{"compound": "galena (PbS)", "space_group": "#225", "method": "MS2", "shear modulus (Hill average) [GPa]": 32.02, "Young's modulus (Hill average) [GPa]": 81.42, "elastic constant C11 [GPa]": 144.7, "elastic constant C12 [GPa]": 16.68, "elastic constant C44 [GPa]": 19.34, "Poisson's ratio (Hill average)": 0.271, "experiment": "shear modulus 31.9 GPa (295 K, Voigt-Reuss-Hill average of measured elastic constants), Young's modulus 70.4 GPa (ultrasonic pulse echo), C11 126 GPa (cubic, single crystal, 298 K), C12 28.9 GPa (galena, 298 K), C44 23 GPa (300 K), Poisson's ratio 0.28 (galena, isotropic mean value for mineral)"}
{"compound": "hexagonal AlNi4As3", "space_group": "#187", "method": "SevenNet-0 (machine-learned potential)", "volume [Å³ per atom]": 14.3}
{"compound": "tetragonal ordered Sn0.5Si0.5C", "space_group": "#115", "method": "GW (G0W0 from LDA)", "calculated smallest direct gap [eV]": 2.646}
{"compound": "orthorhombic Ti2HfBa3O9", "space_group": "#25", "method": "SevenNet-l3i5 (machine-learned potential)", "formation energy [eV per atom]": -3.18}
{"compound": "InGaAl2P4", "space_group": "R3m", "system": "+1.5% uniaxial strain along [0001], other dimensions held", "method": "LDA", "hole mass (harmonic mean over directions) [m_e]": 0.329}
{"compound": "orthorhombic ScIn2N3", "space_group": "#36", "method": "PET-OMat-S+D3(BJ) (machine-learned potential)", "remark": "without LO-TO splitting", "highest zone-center phonon frequency [cm⁻¹]": 592}
{"compound": "ordered TiS1.5Se0.5", "system": "free-standing 2D crystal", "method": "rSCAN", "work function [eV]": 5.72}
{"compound": "tetragonal ZrBa2Si2O8", "space_group": "#100", "system": "(001) in-plane biaxial strain of +3%, no out-of-plane cell relaxation", "method": "PBE", "energy relative to the unstrained cell [meV/atom]": 20.08, "mean in-plane stress, positive in tension [GPa]": 6.567}
{"compound": "monoclinic ordered In0.125Ga0.75Al0.125N", "space_group": "#6", "method": "GFN1-xTB (tight binding)", "volume [Å³ per atom]": 13.4}
{"compound": "orthorhombic AlTlPAs", "space_group": "#25", "method": "GW (G0W0 from PBE)", "calculated smallest direct gap [eV]": 0.553}
{"compound": "cubic MnLiK2F6", "space_group": "#225", "method": "LAK", "calculated band gap [eV]": 0.00}
{"compound": "monoclinic ordered Mg0.5Cd0.25Zn0.25O", "space_group": "#6", "method": "PBE", "calculated smallest direct gap [eV]": 1.206}
{"compound": "CdSe", "system": "free-standing 2D crystal", "method": "LDA", "calculated smallest direct gap [eV]": 1.282}
{"compound": "orthorhombic VTa2CrO8", "space_group": "#65", "method": "PBE+U", "largest spin moment on one atom [μB]": 2.940}
{"compound": "monoclinic NiPtCo2Si4", "space_group": "#6", "method": "SCAN", "remark": "doubtful: it includes the strain energy of another functional's geometry", "formation energy [eV per atom]": -0.59}
{"compound": "Co3SeSn2S", "space_group": "R3m", "method": "PBEsol", "net magnetic moment [μB per atom]": 0.13}
{"compound": "orthorhombic AlB3N4", "space_group": "#44", "system": "at a pressure of 1.5 GPa", "method": "PBE+D4", "remark": "doubtful", "hole mass (harmonic mean over directions) [m_e]": 1.132}
{"compound": "In2Al4NP5", "space_group": "Cm", "system": "+1.5% uniaxial strain along [100], other dimensions held", "method": "PBEsol", "energy relative to the unstrained cell [meV/atom]": 2.146, "uniaxial stress, positive in tension [GPa]": 2.316}
{"compound": "trigonal ordered W0.5Mo0.5S0.5Se1.5", "space_group": "#156", "system": "+1.5% biaxial strain parallel to (0001)", "method": "PBE+D3(BJ)", "volume [Å³ per atom]": 19.6}
{"compound": "orthorhombic ordered Zn0.5Hg0.5Se0.5Te0.5", "space_group": "#25", "method": "LDA", "volume [Å³ per atom]": 27.1}
{"compound": "monoclinic ordered PbS0.5Se0.5", "space_group": "#12", "method": "PBE", "remark": "doubtful: it includes the strain energy of another functional's geometry", "formation energy [eV per atom]": -0.55}
{"compound": "Ta5WN3", "space_group": "Cm", "method": "PBE", "density of states within about 0.2 eV of the Fermi level [states/eV per atom]": 0.463}
{"compound": "tetragonal Nb5Se4", "space_group": "#87", "method": "r2SCAN+rVV10", "density of states within about 0.2 eV of the Fermi level [states/eV per atom]": 0.512}
{"compound": "BaPbZr2O6", "space_group": "P4/mmm", "system": "+3% uniaxial strain along [110], other dimensions held", "method": "PBEsol", "mean electron effective mass [electron masses]": 0.46}